Computed values

Ti2SiGe [Pmmm]; PET-MAD-S 1.6 (machine-learned potential); bulk modulus K: 125 GPa
V6As5P [P-62m]; PET-OMat-S (machine-learned potential); bulk modulus K: 145 GPa
ordered In0.8Ga0.2Sb0.6P0.4 [Imm2]; PET-OMAD-S (machine-learned potential); bulk modulus K: 50 GPa
Y3Sc3FeSbP [Pm]; PET-OMat-S (machine-learned potential); bulk modulus K: 65 GPa
Ga3AlB2P6 [Cm]; PET-OMAD-S (machine-learned potential); bulk modulus K: 99 GPa
ordered Mg0.2Hg0.8S [R3m]; PET-OMAD-S (machine-learned potential); bulk modulus K: 58 GPa
AlAs; PBE; bulk modulus K: 67 GPa [experiment: bulk modulus 75.3 GPa]
Co [Fm-3m]; PBEsol (remark: doubtful); bulk modulus K: 244 GPa [experiment: bulk modulus 182 GPa (300 K)]